DFT results

CaBaB4O8 (C2) | r²SCAN | calculated band-gap energy: 5.33 eV
TlSbTeSe (Pm) | r²SCAN+rVV10 | net magnetic moment μ: 0.00 Bohr magnetons per atom
MnCaLi2F6 (R3) | GGA-PBE | ΔEf: -3.01 eV per atom
Fe2ZnSe4 (I-4) | r²SCAN+rVV10 | maximum local magnetic moment: 3.44 μ_B | saturation magnetisation μ_0M_s: 0.00 T | energy of the lowest non-ferromagnetic order relative to the ferromagnetic state: -466 meV per magnetic atom
MnNa5O4 (Pmn2_1) | r²SCAN | cell volume per atom: 13.3 A^3/atom
Li2Ir (P63/mmc) | r²SCAN | ΔEf: -0.15 eV per atom
gamma-Co2SiO4 | r²SCAN | ΔEf: -1.89 eV per atom [experiment: Co2SiO4 (Pnma): formation enthalpy = -353 kcal/mol (single crystal, 298 K)]
Fe2CuNa3O6 (P-3m1) | r²SCAN+U (remark: the magnetic order is undecided) | maximum local magnetic moment: 4.02 μ_B | saturation magnetisation μ_0M_s: 0.00 T | energy of the lowest non-ferromagnetic order relative to the ferromagnetic state: -2 meV per magnetic atom
HfAuIn (P63/mmc) | r²SCAN | ΔEf: -0.37 eV per atom
LiOH·H2O (C2/m) | HSE06+D3 | ΔEf: -1.39 eV per atom [experiment: formation enthalpy = -188.77 kcal/mol for LiOH(H2O) (single crystal, 298 K)]
Gd2Ta3N5 (P63/mmc) | r²SCAN | calculated density: 12.93 g cm⁻³ | E_hull (compound itself excluded from the hull): 77 meV per atom | E_coh: 7.04 eV per atom | N(EF): 0.03 per eV per atom
FeCuLa2O6 (R-3) | HSE | maximum local magnetic moment: 3.87 μ_B | saturation magnetisation μ_0M_s: 0.30 T | energy of the lowest non-ferromagnetic order relative to the ferromagnetic state: 152 meV per magnetic atom
Na6MgS4 (P63mc) | r²SCAN | ΔEf: -1.36 eV per atom
AlZrRu2 (Fm-3m) | r²SCAN | cell volume per atom: 15.3 A^3/atom
Ba5V5O14 (P-3m1) | r²SCAN+U (remark: the magnetic order is undecided) | maximum local magnetic moment: 1.81 μ_B | saturation magnetisation μ_0M_s: 0.23 T
Li3B2O4F (C2/c) | GGA-PBEsol | cell volume per atom: 8.6 A^3/atom
Tl3TaSe4 (I-43m) | HSEsol | calculated direct gap Eg^dir: 2.70 eV | calculated density: 7.64 g cm⁻³ | E_hull (compound itself excluded from the hull): -29 meV per atom
PbCa2Cl6 (P-6) | r²SCAN | calculated density: 3.94 g cm⁻³ | E_hull (compound itself excluded from the hull): 52 meV per atom | E_coh: 3.88 eV per atom
Ruddlesden-Popper PbBa2O4 | r²SCAN | cell volume per atom: 17.8 A^3/atom [experiment: volume = 17.53 Å³/atom (diffraction)]
Bi3EuO4Cl3 (I4mm) | r²SCAN+rVV10 | calculated density: 7.71 g cm⁻³ | E_hull (compound itself excluded from the hull): 6 meV per atom | E_coh: 4.18 eV per atom | N(EF): 0.39 per eV per atom
Tl3BiTe3 (R3m) | HSE | calculated direct gap Eg^dir: 0.86 eV
Na4AgSn4 (I41/a) | r²SCAN | cell volume per atom: 26.2 A^3/atom
HfFe6Ga6 (C2/m), double counting: fixed, kelvin: 600 | PBEsol+DMFT at 600 K with a fixed double counting, paramagnetic | Eg (DMFT, paramagnetic): 0.0 eV | maximum persistent local magnetic moment along one axis in the paramagnetic state (DMFT): 1.5 μ_B | maximum DMFT instantaneous local moment √⟨m_z²⟩: 2.22 μ_B
FeRh3 (P63/mmc) | r²SCAN | calculated density: 11.25 g cm⁻³ | N(EF): 0.70 per eV per atom